Computed values

Task: estimate the HSE06@PBE result for MoW₃S₂Se₆ (#156) (-2% uniaxial strain along [1-100]).
Answer: calculated min. direct gap 1.793 eV

Task: estimate the HSE03 result for geikielite (magnesium titanate).
Answer: calculated min. direct gap 4.979 eV
In experiments on it, the band gap is 3.7 eV (geikielite).

Q: What does HSE06@PBE give for GeSi₅ (#44) (at 2 GPa)?
A: The calculated min. direct gap is 1.613 eV.

Q: What does HSE06 give for InGaP2 (P3m1)?
A: The calculated min. direct gap is 1.512 eV.
Measurements on InGaP2 (alloy, F-43m) find a band gap of 1.9 eV (295 K).

Q: What does PBEsol0 give for AlScN₂ (#123)?
A: The calculated min. direct gap is 2.495 eV.

Q: What does WC give for ScAlO3 (R-3)?
A: The calculated min. direct gap is 4.578 eV.

Task: estimate the r2SCAN+D4 result for KO3Cl phase II (R3m).
Answer: calculated min. direct gap 5.481 eV
In experiments on KO3Cl (P21/m), the band gap is 8.0 eV (reflection and photoemission yield spectra).

Q: What does r2SCAN+rVV10 give for Mo₂SeTe₃ (#156)?
A: The calculated min. direct gap is 0.846 eV.